Simulation summary

According to GW (G0W0 from PBE), BiF3 [Fm-3m] has a computed band gap of 5.57 eV.
Experiment gives Zn (P63/mmc) a band gap of 0 eV (a metal, no gap). At the vdW-DF-C09 level, hexagonal close-packed Zn shows a computed band gap of 0.00 eV.
According to DFT (LDA), Al2AsSb [R3m] has a computed band gap of 0.43 eV.
According to DFT-PBEsol, Ta7Fe6 [R-3m] (spins ferromagnetic) has a computed band gap of 0.00 eV.
According to revTPSS, rhombohedral CSi3 [R3m] has a computed band gap of 0.00 eV.
Experiment gives unstrained SiO2 (amorphous) a band gap of 8.9 eV (approximate). According to PBE0@PBE, orthorhombic SiO2 [Ima2] (+1.5% biaxial strain in the (001) plane, other dimensions held) has a computed band gap of 8.14 eV.
According to LAK, trigonal HgCdSe2 [P3m1] (on the lattice of HgZnSe2) has a computed band gap of 0.62 eV.
Experimentally, unstrained Al2O3 (phase not stated) has a band gap of 8.7 eV. According to revPBE, rhombohedral Al2O3 [R3m] (-0.75% uniaxial strain along [11-20]) has a computed band gap of 4.16 eV.
As measured, ZnF2 (P42/mnm) at ambient pressure has a band gap of 7.0 eV. At the GW (G0W0 from PBEsol) level, cubic ZnF2 [Fm-3m] (at 2.5 GPa) shows a computed band gap of 6.54 eV.
Measurements on GeO2 (P42/mnm) find a band gap of 4.68 eV (rutile, 10 K, optical absorption). According to HSE06@PBE, rutile GeO2 [P4_2/mnm] has a computed band gap of 2.96 eV.
According to DFT-HSE06, cubic perovskite RbCdF3 has a computed band gap of 5.23 eV.
At the DFT-HSE06 level, Sb6Al2N7P [Cm] shows a computed band gap of 0.00 eV.
According to DFT-r2SCAN, tetragonal TaVP2 [P4/mmm] (remark: not the ground state) has a computed band gap of 0.00 eV.
According to DFT-PBE, MgCdGa4O8 [F-43m] (+1% biaxial strain in the (001) plane) has a computed band gap of 2.07 eV.
According to DFT-PBE, BaSrHf2O6 [P4/mmm] (at 2.5 GPa) has a computed band gap of 3.78 eV.
When Ba2BiNbO6 (double perovskite, R-3) is measured, the band gap is 2.8 eV (film, 300 K, UV-vis-NIR absorption). According to HSE06@PBE, Ba2BiNbO6 [Pmm2] has a computed band gap of 2.75 eV.
At the HSE06@PBE level, tetragonal Zn2SSe [P-4m2] shows a computed band gap of 2.53 eV.
At the PW91 level, GaAlNSb [R3m] shows a computed band gap of 0.00 eV.
At the DFT-PBE level, MnRh6Co [P-6m2] (-1.2% uniaxial strain along [1-100]) shows a computed band gap of 0.00 eV.
At the DFT-HSE06 level, Li7NbAs4 [C2/c] shows a computed band gap of 2.01 eV.
At the LAK level, cubic CsGeBr3 [Pm-3m] shows a computed band gap of 0.99 eV.
According to revPBE, tetragonal Sc2Ru3Cu3C2 [P4mm] has a computed band gap of 0.00 eV.
According to DFT-r2SCAN, 4H-GeC [P6_3mc] has a computed band gap of 2.43 eV.
According to revTPSS, orthorhombic Si4GeSn3 [Cmm2] (+0.8% biaxial strain in the (001) plane) has a computed band gap of 0.00 eV.